With GGA-PBEsol, we obtain for Li2SnSSe2 in Imm2, No. 44 a transverse wave speed cT in a polycrystalline solid of 1.390 km s⁻¹ and a Debye temperature (elastic) of 162.7 K.
Calculations on Ti2Pt2Cu2InAl in P-4m2, No. 115 with r²SCAN yield a min. optical phonon freq. at Γ (imag. as negative) of 34.79 cm^-1.
With HSE, we obtain for MgLaAu2Zn2 in P-3m1, No. 164 (remark: doubtful: it includes the strain energy of another functional's geometry) a heat of formation of -0.58 eV atom⁻¹.
Calculations on ZnTiN2 in I-42d, No. 122 (+3% biaxial strain in the (001) plane) with PBEsol+DMFT yield a max. long-lived d moment (PM state) of 0.000 Bohr magnetons and a maximum instantaneous local moment of a d shell of 1.338 Bohr magnetons.
Calculations on Mg6Se5S in P-62m, No. 189 with HSE06+BSE yield a n_BSE(589 nm) of 2.746.
Measurements on HgTe (F-43m) find a volume of 34.01 Å³/atom (diffraction). With PET-MAD-S 1.6 (machine-learned potential), we obtain for HgTe in P42/mnm, No. 136 a V/N of 37.7 Å3/atom.
With GGA-PBEsol, we obtain for ZrPd2Ga in Fm-3m, No. 225 a heat of formation of -0.75 eV atom⁻¹.
Calculations on SrMgPO4F in C2/c, No. 15 with DFT-LDA yield a computed smallest direct gap of 5.380 eV.
Calculations on Rb2NaAgTiSe4 in C222, No. 21 (at 2 GPa) with r²SCAN yield a V/N of 29.0 Å3/atom.
Calculations on Ti4RhAu7 in C2/m, No. 12 with HISS yield a DOS within ~0.4 eV of EF of 0.345 states/eV per atom, a near-EF spin polarization of 11.78 %, a maximum site-projected spin moment of 1.383 Bohr magnetons and a ΔH_mix relative to TiRh2 (Cmmm) and TiAu2 (Cmmm) of 30.36 meV/atom.
With r2SCAN+SOC, we obtain for FeRh2In in P4/mmm, No. 123 (-4.5% uniaxial strain along [100]) a DOS within ~0.2 eV of EF of 0.436 states/eV per atom, a maximum site-projected spin moment of 3.398 Bohr magnetons and a maximum absolute m_orb over all atomic sites of 0.044 Bohr magnetons.
Calculations on Ca2BiCl in R-3m, No. 166 with optB88-vdW yield a min. optical phonon freq. at Γ (imag. as negative) of 44.55 cm^-1.